At the G₀W₀@r2SCAN level, LiSrBO3 in P21/c, monoclinic (at the r²SCAN equilibrium geometry) shows a theoretical minimum direct band gap of 7.80 eV. At the optB86b-vdW level, BaCuSeF in P4/nmm, tetragonal shows a theoretical minimum direct band gap of 1.45 eV. As measured, it has an optical gap of 3.0 eV (at about 300 K). At the HSEsol level, kotoite-type Ni3(BO3)2 shows a theoretical minimum direct band gap of 4.83 eV. According to HSE06+D3, palmierite-type Ba3V2O8 has a theoretical minimum direct band gap of 5.70 eV. As measured, it has a band gap of 3.8 eV (powder, diffuse reflectance). At the revPBE+D3 level, ZnSc2S4 in Fd-3m shows a theoretical minimum direct band gap of 0.54 eV. In the lab, ZnSc2S4 (Fd-3m) shows a band gap of 2.07 eV (powder, diffuse reflectance). At the r2SCAN0 level, PbVO2(SeO3)F in Pbca, orthorhombic (at the r²SCAN equilibrium geometry) shows a theoretical minimum direct band gap of 4.97 eV. According to LC-ωPBE, SmBiW2O9 in Pnma (on the r2SCAN structure) (remark: 4f levels left out) has a theoretical minimum direct band gap of 9.67 eV. At the DFT (LDA) level, KBO2 in R-3c, rhombohedral shows a theoretical minimum direct band gap of 4.27 eV. According to HSEsol, colquiriite-type LiSrAlF6 has a theoretical minimum direct band gap of 9.80 eV. Experiment gives LiSrAlF6 (P-31c) an optical gap of 10.4 eV (optical absorption edge). At the vdW-DF-cx level, CsCeCdSe3 in Cmcm, orthorhombic shows a theoretical minimum direct band gap of 0.11 eV. When it is measured, the band gap is 2.4 eV (orthorhombic). According to r2SCANh, InPS4 in I-4, tetragonal has a theoretical minimum direct band gap of 3.63 eV. When InPS4 (I-4) is measured, the band gap is 3.44 eV. At the PBE0 level, Eu2O2(SO4) in C2/c shows a theoretical minimum direct band gap of 3.81 eV. At the r2SCAN0 level, diamond cubic Si shows a theoretical minimum direct band gap of 4.03 eV. As measured, Si (Fd-3m) has a smallest direct gap of 3.38 eV (298 K, approximate, transition at zone centre, electromodulation reflectance). According to HSE06 with spin-orbit coupling, Na3WO4Cl in P4/nmm (on the r2SCAN structure) has a theoretical minimum direct band gap of 6.30 eV. According to r2SCANh, α-Mg3Bi2 in P-3m1, trigonal has a theoretical minimum direct band gap of 0.73 eV. At the HSE06, corrected for spin-orbit coupling level, K3NaSn3Se8 in P4/nbm, tetragonal shows a theoretical minimum direct band gap of 2.37 eV.